Simulation summary

Task: estimate the HSE06 result for rhombohedral Pb$_4$SnS$_5$ in R-3m, rhombohedral (+6.75% shear deformation between [11-20] and [1-100]).
Answer: theoretical energy gap 0.2 eV
Measurements on unstrained Pb0.8Sn0.2S (alloy, Pnma) find a band gap of 1.22 eV (295 K, diffuse reflectance).

Q: What does PET-MAD-S 1.6 (machine-learned potential) give for rhombohedral SnGeSeTe in R-3m, rhombohedral (R-3m-type order, 12% pairs of dissimilar atoms)?
A: The V/N is 27 Å³/atom.

Q: What does DD-r²SCANH give for hexagonal BaCdNH in P6$_3$mc, hexagonal?
A: The absorption edge at α = 10 μm⁻¹ is 3.435 eV, the reflectance at 589 nm is 20.49 %, the optical constant n at 589 nm is 2.654, the optical extinction coefficient at a wavelength of 589 nm is 0.000, the optical constant n at 193 nm is 1.768 and the optical extinction coefficient at a wavelength of 193 nm is 1.285.

Task: estimate the PBEsol result for trigonal YSc$_2$S$_3$ in P-3m1, trigonal (-3% [11-20] uniaxial strain).
Answer: near-Fermi-level density of states (DOS, window half-width ≈ 0.2 eV) 0.451 states/eV per atom, energy difference ΔE with respect to the unstrained lattice 5.377 meV/atom and σ (uniaxial, tension positive) -3.111 GPa

Task: estimate the SevenNet-0 (machine-learned potential) result for hexagonal Cr$_4$NiGaC$_2$ in P-6m2, hexagonal.
Answer: bulk modulus K 163 GPa

Task: estimate the LAK result for orthorhombic Cs$_3$AuGe$_4$ in Pmmn, orthorhombic.
Answer: V/N 38 Å³/atom
When it is measured, the volume is 35.69 Å³/atom (diffraction).

Q: What does r2SCAN give for trigonal zinc sulphide (ZnS) in P3m1, trigonal (-1% biaxial strain parallel to (10-10))?
A: The energy difference ΔE with respect to the unstrained lattice is 1.887 meV/atom and the mean in-plane stress σ$_∥$ (positive = tensile) is -1.449 GPa.

Task: estimate the r2SCAN result for rhombohedral TlFeF$_6$ in R-3, rhombohedral.
Answer: a-axis length 5.145 Å, density 5.655 g/cm³ and mean NN distance 1.961 Å

Q: What does r2SCAN give for CaSbNO2 in I4/mcm?
A: The E$_{form}$ is -1.6 eV/atom.

Q: What does r2SCAN give for tetragonal TaNb$_6$ in I4/mmm, tetragonal (+0.8% biaxial strain parallel to (001))?
A: The theoretical energy gap is 0.0 eV.

Q: What does r²SCAN-L give for tetragonal Y$_2$Ni$_4$AlSi$_3$ in P-4m2, tetragonal?
A: The theoretical energy gap is 0.0 eV.

Task: estimate the rVV10 result for triclinic C$_4$H$_6$N$_4$O$_3$S$_2$ in P-1, triclinic (at a pressure of 6 GPa) (remark: doubtful).
Answer: m$_h$* (harmonic average over directions) 3.987 m_e

Task: estimate the r2SCAN result for trigonal Ni$_2$AuIn$_2$ in P3m1, trigonal (remark: doubtful: it includes the strain energy of another functional's geometry).
Answer: E$_{form}$ -0.2 eV/atom

Q: What does r2SCAN give for triclinic CuS$_2$O$_7$ in P-1, triclinic (at a pressure of 3 GPa)?
A: The longest O bond length in the first coordination shell is 1.639 Å and the relative change in volume ΔV/V$_0$ is -6.787 %.

Task: estimate the PBEsol result for cubic lanthanum diphosphide (LaP$_2$) in Fm-3m, cubic.
Answer: lowest optical phonon frequency at Γ (imaginary shown as negative) 188.7 cm^-1

Task: estimate the PBEsol result for orthorhombic La$_3$Pd$_4$Zn$_4$ in Immm, orthorhombic.
Answer: near-Fermi-level density of states (DOS, window half-width ≈ 0.4 eV) 0.541 states/eV per atom, arithmetic mean of the Voigt and Reuss shear moduli 20.25 GPa, VRH-averaged elastic modulus E 56.56 GPa, Poisson's ratio (Hill) 0.397, longitudinal wave velocity of the polycrystalline aggregate 3.750 km/s and transverse sound velocity v$_t$ of the polycrystalline aggregate 1.551 km/s

Task: estimate the HSE06+D3 result for Sc4Se3Te3 in R-3m (-1.5% biaxial strain in the (0001) plane).
Answer: theoretical energy gap 0.9 eV

Q: What does HSE06+D3(BJ) give for rhombohedral AlGaPbBr$_6$ in R3, rhombohedral?
A: The theoretical E$_g$ (direct) is 3.623 eV.

Q: What does r2SCAN give for tetragonal AgCdSbS$_4$ in I-4, tetragonal?
A: The E$_{form}$ is -0.3 eV/atom.

Task: estimate the HSE06 result for trigonal HgSnZnSe$_3$ in P3m1, trigonal (remark: doubtful: it includes the strain energy of another functional's geometry).
Answer: E$_{form}$ -0.3 eV/atom

Task: estimate the HSE06 result for monoclinic InGa$_5$Al$_2$As$_8$ in C2, monoclinic (at a pressure of 3 GPa).
Answer: longest Ga bond length in the first coordination shell 2.454 Å and relative change in volume ΔV/V$_0$ -3.807 %

Task: estimate the MACE-MPA-0 (machine-learned potential) result for trirutile zinc tantalate (+1% biaxial strain parallel to (100)).
Answer: energy difference ΔE with respect to the unstrained lattice 2.049 meV/atom and mean in-plane stress σ$_∥$ (positive = tensile) 2.761 GPa

Task: estimate the PBEsol+DMFT result for rhombohedral Cr$_3$MnSe$_8$ in R-3m, rhombohedral (-3% biaxial strain parallel to (0001)).
Answer: maximum long-time d-shell magnetic moment in the paramagnetic phase 2.960 μ_B and maximum instantaneous local moment of a d shell 3.237 μ_B

Task: estimate the RPA@r²SCAN result for Ag2In5 in C2/m (remark: doubtful: it includes the strain energy of another functional's geometry).
Answer: E$_{form}$ 0.0 eV/atom